Computed values

When a sheet of TlBr in Cmcm (1 layer) is calculated with PET-OMAD-S (machine-learned potential) (remark: doubtful: it includes the strain energy of another functional's geometry), the ΔE$_f$ is -0.83 eV atom⁻¹. We ran SevenNet-l3i5 (machine-learned potential) on Cd4TeSe2S in Cm and found that its ΔE$_f$ is -0.57 eV atom⁻¹. When orthorhombic Ti$_3$AlP in #63 is calculated with DFT (r2SCAN), the ΔE$_f$ is -0.66 eV atom⁻¹. We ran PET-MAD-S 1.6 (machine-learned potential) on orthorhombic RhPt$_5$ in #65 and found that its ΔE$_f$ is -0.03 eV atom⁻¹. We ran DFT (r2SCAN) on Hf3CuC in Cmcm and found that its ΔE$_f$ is -0.58 eV atom⁻¹. We ran PET-OMat-S+D3(BJ) (machine-learned potential) on vacancy-ordered double perovskite Rb$_2$SnCl$_6$ in #225 and found that its ΔE$_f$ is -1.81 eV atom⁻¹. Experiment gives it a formation enthalpy of -1529 kJ/mol, or -1.761 eV/atom (powder, 298 K, solution calorimetry). When monoclinic Hf$_2$Ti$_2$SnS$_{10}$ in #12 is calculated with SOGGA (remark: doubtful: it includes the strain energy of another functional's geometry), the ΔE$_f$ is -1.21 eV atom⁻¹. We ran optB88-vdW on monoclinic BaIrO$_3$ in #15 (remark: doubtful: it includes the strain energy of another functional's geometry) and found that its ΔE$_f$ is -2.05 eV atom⁻¹. We ran DFT (PBEsol) on rhombohedral KPtF$_6$ in #166 and found that its ΔE$_f$ is -1.76 eV atom⁻¹. We ran DFT (PBEsol) on monoclinic AgCuNiSn in #11 and found that its ΔE$_f$ is -0.03 eV atom⁻¹. We ran rMS-RPBEl on tetragonal Hf$_2$CoN$_2$ in #139 (remark: doubtful: it includes the strain energy of another functional's geometry) and found that its ΔE$_f$ is -1.33 eV atom⁻¹. When monoclinic Y$_2$Sc$_2$GeBiTe$_2$ in #10 is calculated with DFT (PBEsol), the ΔE$_f$ is -1.09 eV atom⁻¹. When tetragonal ZrFe$_4$Si$_2$ in #136 is calculated with r²SCAN+rVV10, the ΔE$_f$ is -0.40 eV atom⁻¹. We ran DFT (r2SCAN) on tetragonal V$_3$Ru$_2$ in #123 and found that its ΔE$_f$ is -0.31 eV atom⁻¹. We ran BEEF-vdW on trigonal CsLiZrF$_6$ in #149 (remark: doubtful: it includes the strain energy of another functional's geometry) and found that its ΔE$_f$ is -3.55 eV atom⁻¹. We ran DFT (LDA) on monoclinic Hf$_2$ZrS$_2$Se$_4$ in #12 (remark: doubtful: it includes the strain energy of another functional's geometry) and found that its ΔE$_f$ is -1.44 eV atom⁻¹. We ran MACE-MPA-0 (machine-learned potential) on tetragonal Mn$_5$ZnGa$_2$ in #139 and found that its ΔE$_f$ is -0.03 eV atom⁻¹. We ran DFT (PBEsol) on triclinic CsKScInO$_4$ in #2 and found that its ΔE$_f$ is -2.14 eV atom⁻¹. When rhombohedral YRhZnCd$_3$ in #160 is calculated with DFT (PBEsol), the ΔE$_f$ is -0.23 eV atom⁻¹. We ran SCAN on orthorhombic KTlHgSnTe$_4$ in #23 (remark: doubtful: it includes the strain energy of another functional's geometry) and found that its ΔE$_f$ is -0.44 eV atom⁻¹. When monoclinic ScTi$_7$As$_8$ in #8 is calculated with PET-MAD-S 1.6 (machine-learned potential), the ΔE$_f$ is -1.12 eV atom⁻¹. When triclinic CuAgAl$_2$S$_3$Te in #1 is calculated with DFT (PBEsol), the ΔE$_f$ is -0.63 eV atom⁻¹. We ran DFT (PBEsol) on IrRuRh₄Ni₂Al₈ in Imm2, orthorhombic and found that its ΔE$_f$ is -0.90 eV atom⁻¹. We ran DFT (r2SCAN) on Cu2HgSiS4 in Pmn21 and found that its ΔE$_f$ is -0.50 eV atom⁻¹.